SOGGA predicts that HfO4W in I4_1md has a V/N of 11.7 Å³/atom.

Experimentally, In2Pt (Fm-3m) has a volume of 21.48 Å³/atom (diffraction). DFT-LDA predicts that fluorite-type In2Pt has a V/N of 21.2 Å³/atom.

MACE-MPA-0 (machine-learned potential) gives F6HfTa in Fm-3m a V/N of 18.5 Å³/atom.

vdW-DF2 gives CrRh2 in P6_3/mmc a V/N of 14.5 Å³/atom.

Measurements on LaGaO3 (Pnma) find a volume of 11.74 Å³/atom (diffraction). r2SCAN meta-GGA gives orthorhombic LaGaO3 in Pnma a V/N of 11.8 Å³/atom.

AM05 gives La2NiZn in Amm2 (+1.5% biaxial strain in the (001) plane) a V/N of 23.8 Å³/atom.

r2SCAN+rVV10 predicts that O3SrTa in Imma has a V/N of 13.0 Å³/atom.

In experiments on Ni2P (P-62m), the volume is 11.17 Å³/atom (diffraction). DFT (PBEsol) predicts that dinickel phosphide (Ni2P) in Fm-3m has a V/N of 11.6 Å³/atom.

PET-OMAD-S (machine-learned potential) predicts that Ru2AlGe in P4/mmm has a V/N of 13.2 Å³/atom.

MACE-MPA-0 (machine-learned potential) predicts that MoNbZr in I4mm has a V/N of 18.9 Å³/atom.

r2SCAN meta-GGA predicts that Nb2Ni in Fmmm has a V/N of 15.4 Å³/atom.

r2SCAN meta-GGA predicts that In3TeIS in P3m1 has a V/N of 31.1 Å³/atom.

DFT-LDA gives CLaMo2Si2 in P4/mmm a V/N of 15.7 Å³/atom.

r2SCAN+rVV10 gives CdPb3S4 in R3m (at 0.5 GPa) a V/N of 30.9 Å³/atom.

Experimentally, NaYO2 (C2/c) has a volume of 13.62 Å³/atom (diffraction). DFT-LDA gives NaYO2 in I41/amd a V/N of 13.0 Å³/atom.

rVV10 predicts that MoSe3TeW in Pm has a V/N of 22.7 Å³/atom.